{"formula": "K2NaInI4", "sg": "P2/m", "case": "+1.5% uniaxial strain along [010]", "xc": "r2SCAN", "frequency of the lowest Γ-point optical mode (negative values denote imaginary frequencies) [cm-1]": 27.17, "mean electronic dielectric constant ε_∞": 3.463, "isotropically averaged refractive index n(λ → ∞)": 1.861}
{"formula": "tetragonal AlNiCo2", "sg": "P4/mmm, No. 123", "case": "at 3 GPa", "xc": "BEEF-vdW", "frequency of the lowest Γ-point optical mode (negative values denote imaginary frequencies) [cm-1]": 183.6}
{"formula": "tetragonal CuTiZr", "sg": "P4/mmm, No. 123", "xc": "HSE06", "compression modulus [GPa]": 118}
{"formula": "SnGeSi", "sg": "P-3m1", "case": "+5.4% shear strain between [11-20] and [1-100]", "xc": "AM05", "average DOS within approximately ±0.2 eV of the Fermi level [states/eV per atom]": 0.074, "strain energy [meV/atom]": 8.981, "shearing stress [GPa]": 2.026}
{"formula": "monoclinic ordered Ge0.25Si0.75", "sg": "P2/m, No. 10", "case": "-1.5% biaxial strain parallel to (010)", "xc": "HSE06", "remark": "without LO-TO splitting", "highest optical phonon frequency at Γ [cm-1]": 526, "experiment": "Ge0.25Si0.75 (diamond-type random alloy, Fd-3m): highest zone-centre phonon = 502 cm⁻¹ (film, 300 K, Raman scattering)"}
{"formula": "rhombohedral La2Ge2Se", "sg": "R-3m, No. 166", "case": "at 8 GPa", "xc": "PBEsol", "remark": "without LO-TO splitting", "highest optical phonon frequency at Γ [cm-1]": 242}
{"formula": "triclinic Cd2Mg4TeSe5", "sg": "P1, No. 1", "case": "+2% axial strain in the [001] direction", "xc": "PBEsol", "strain energy [meV/atom]": 1.454, "σ_uniaxial (tensile > 0) [GPa]": 0.853}
{"formula": "monoclinic AlBN2", "sg": "Cm, No. 8", "case": "-0.75% biaxial strain parallel to (001)", "xc": "r2SCAN+rVV10", "volume [Å³/atom]": 8.8}
{"formula": "trigonal LaPb2S3", "sg": "P-3m1, No. 164", "xc": "MS-PBEl", "volume [Å³/atom]": 28.3}
{"formula": "orthorhombic Mo2NbC", "sg": "Cmcm, No. 63", "xc": "r2SCAN", "formation energy per atom [eV per atom]": -0.07}
{"formula": "rhombohedral In7PAs6", "sg": "R3m, No. 160", "case": "-1% axial strain in the [11-20] direction", "xc": "SevenNet-0+D3(BJ) (machine-learned potential)", "strain energy [meV/atom]": 0.503, "σ_uniaxial (tensile > 0) [GPa]": -0.587}
{"formula": "tetragonal Pt3W", "sg": "P4/mmm, No. 123", "xc": "PET-MAD-S 1.6 (machine-learned potential)", "volume [Å³/atom]": 15.3}